We ran r²SCAN+D3(BJ)-ATM+SOC on La4BiAsSb2 (P2/m) and found that its average volume per atom is 33.8 Å³/atom.

When ZrWS$_2$Te$_2$ (P3m1, No. 156) is calculated with vdW-DF2, the average volume per atom is 27.0 Å³/atom.

We ran DFT (r2SCAN) on CuAl (Pnma, No. 62) and found that its average volume per atom is 13.8 Å³/atom. Measurements on CuAl (C2/m) find a volume of 14.03 Å³/atom (diffraction).

We ran DFT (r2SCAN) on Be$_4$CdS$_5$ (I$\bar{4}$m2, No. 119) and found that its average volume per atom is 16.3 Å³/atom.

When Rb2CdF4 (I4/mmm) is calculated with vdW-DF2, the average volume per atom is 20.8 Å³/atom.

We ran rMS-RPBEl on ZnCd$_2$HgSe$_4$ (Pmm2, No. 25) and found that its average volume per atom is 28.1 Å³/atom.

We ran vdW-DF-C09 on stannite-type Cu$_2$HgGeS$_4$ and found that its average volume per atom is 20.0 Å³/atom. When Cu2HgGeS4 (I-42m) is measured, the volume is 19.84 Å³/atom (diffraction).

When Cu$_2$SiS$_3$ (Imm2, No. 44) ((010) in-plane biaxial strain of -2.25%) is calculated with DFT-PBEsol, the average volume per atom is 16.6 Å³/atom.